Calculated properties

Pb2LiO6I (Fm-3m, cubic) was studied in MACE-MPA-0 (machine-learned potential), where its volume equals 13.3 Å³ per atom.
PbCaS2 (R-3m, rhombohedral) was studied in GGA-PBEsol, where its hole mass (harmonic mean over directions) equals 0.312 m_e.
Within r²SCAN, Re2O4Cl5 (P1, triclinic) (under biaxial strain of -0.75% in the (001) plane) is found to have a calculated band gap of 1.15 eV.
Experiment gives ZrSrO3 (Pnma) a volume of 13.79 Å³/atom (diffraction). Within MACE-MPA-0 (machine-learned potential), ZrSrO3 (Amm2, orthorhombic) is found to have a volume of 14.9 Å³ per atom.
Within PET-MAD-S 1.6 (machine-learned potential), SiGe (Amm2) (-1.2% biaxial strain in the (100) plane) is found to have an energy relative to the unstrained cell of 3.005 meV/atom and a mean in-plane stress, positive in tension of -1.954 GPa.
Within GGA-PBE, TaTiCN (R3m, rhombohedral) (at p = 6 GPa) is found to have a density of states within about 0.2 eV of the Fermi level of 0.312 states/eV per atom and a mean Fermi velocity of 7.131 10⁵ m/s.
Within r²SCAN, HgMoTa2 (Fm-3m, cubic) (at p = 8 GPa) (remark: without LO-TO splitting) is found to have a top optical phonon of 210 cm⁻¹.
HfSi5N8 (I-4) was studied in PET-MAD-S 1.6 (machine-learned potential), where its lowest optical phonon at the zone centre (negative if imaginary) equals 98.39 cm⁻¹.
A sheet of CdSeMoO6 (+1.5% biaxial strain in its plane) was studied in rSCAN, where its ionization potential equals 8.91 eV.
A sheet of ZrSnS4 was studied in GGA-PBE, where its electron affinity equals 6.29 eV.
HfSi3N4 (P4/mmm, tetragonal) was studied in GGA-PBEsol, where its calculated band gap equals 0.00 eV.
Within GGA-PBE, PbWSi2O8 (Pmmm, orthorhombic) (at p = 7.5 GPa) is found to have a density of states within about 0.4 eV of the Fermi level of 0.314 states/eV per atom.